DFT (PBE) predicts that Pd5Mg3 (Pbam) has a density of states within about 0.4 eV of the Fermi energy of 0.330 states/eV per atom. r2SCAN+D3(BJ) gives antifluorite Rb₂S (Fm3̄m) a mean atomic volume of 38.2 Å³ per atom. Experimentally, it has a volume of 37.31 Å³/atom (diffraction). GFN1-xTB (tight binding) predicts that triclinic Mo₆PbS₄Se₄ (P1̄) (-0.5% (001) biaxial strain) (remark: doubtful: the average over energy may be far from the value at the Fermi level itself, and can even change the other way) has a density of states within about 0.4 eV of the Fermi energy of 0.635 states/eV per atom. DFT (PBEsol) predicts that rhombohedral Mg₄SSe₃ (R3m) has an a of 4.144 angstrom, a lattice parameter c of 40.67 angstrom, a density of 3.016 g/cc and an average nearest-neighbor distance ⟨d_NN⟩ of 2.520 angstrom. DFT (PBEsol) gives L12 Ir₃Pa a mean atomic volume of 16.5 Å³ per atom. In the lab, it shows a volume of 16.57 Å³/atom (diffraction). HSE06@PBE predicts that monoclinic AsGaInP (Cm) has a calculated electronic band gap of 0.84 eV. DFT (PBE) gives tetragonal AlAs₃Ga₂ (I4̄m2) (+2% (001) biaxial strain) an a of 4.148 angstrom, a lattice parameter c of 16.88 angstrom, a density of 4.475 g/cc, an average nearest-neighbor distance ⟨d_NN⟩ of 2.503 angstrom, a d_min(As–first shell) of 2.498 angstrom and a largest As–ligand distance in the first coordination shell of 2.512 angstrom. DFT (PBE) predicts that TiSi (Cmmm) (+0.5% biaxial strain in the (010) plane) has a density of states within about 0.2 eV of the Fermi energy of 0.535 states/eV per atom, a ⟨v_F⟩ of 4.460 10⁵ m/s, a strain energy per atom of 0.339 meV/atom and a mean biaxial stress (tension positive) of 0.880 GPa.